* WCu in Pmma: DFT-PBEsol density ρ 15.12 g/cm^3, mean NN distance 2.615 Å, lattice parameter along the a axis 4.334 Å, b 2.681 Å, c 4.675 Å, ⟨d_NN⟩ (Cu site, 12-fold coordination) 2.674 Å
* NbRu2Mg in Fm-3m: DFT-HSE06 density of states N(E) averaged over approximately E_F ± 0.2 eV 0.531 states/eV per atom, mean carrier speed at the Fermi energy 5.497 10⁵ m/s
* NaNbTe2 in P-6m2: DFT (LDA) calculated minimum direct energy gap 0.941 eV
* Lu3ZrAs4 in Cmmm, on the lattice of Y3ZrAs4: DFT-PBEsol mean NN distance 2.805 Å, ⟨d_NN⟩ (Lu site, 6-fold coordination) 2.835 Å
* Ag3Zn in Pm-3m: DFT (LDA) density of states N(E) averaged over approximately E_F ± 0.2 eV 0.262 states/eV per atom, mean carrier speed at the Fermi energy 11.65 10⁵ m/s
* rutile MoO2, under biaxial strain of +1.5% in the (110) plane: DFT-HSE06 magnetization M 0.67 μ_B/atom
* MgO in Pm-3m, at 12 GPa: optB88-vdW average volume per atom 8.8 Å³/atom; vs experimental value: MgO (Fm-3m) at ambient pressure: volume = 9.34 Å³/atom (diffraction)
* Ca2SnO4 in I4/mmm, pressurized to 16 GPa: DD-RSH-CAM calculated energy band gap 6.91 eV; vs experimental value: Ca2SnO4 (Pbam) at ambient pressure: band gap = 5.05 eV